DFT results

Crystal & Symmetry & Case & Functional & Remark & Result & lab value \\
\hline
hexagonal GaS & - & uniaxial strain ∥ [11-20]: +1% & rVV10 & - & calculated energy band gap 1.0 eV & unstrained GaS (layered hexagonal, P63/mmc): band gap = 2.52 eV (photoconductivity spectroscopy) \\
rhombohedral LiIrSe2 & #166 & ε_biax = +3% in the (11-20) plane & DFT (r2SCAN) & - & average volume per atom 19 Å³ per atom & - \\
NaMnCl3 & R-3 & - & LMBJ & - & calculated energy band gap 4.2 eV & - \\
rhombohedral ordered Cd0.2Hg0.4Zn0.4S & #160 & - & DFT-PBEsol & doubtful: the gap is so narrow that the bands may be inverted & harmonic average of the effective mass of holes over crystal directions 0.157 m_0 & - \\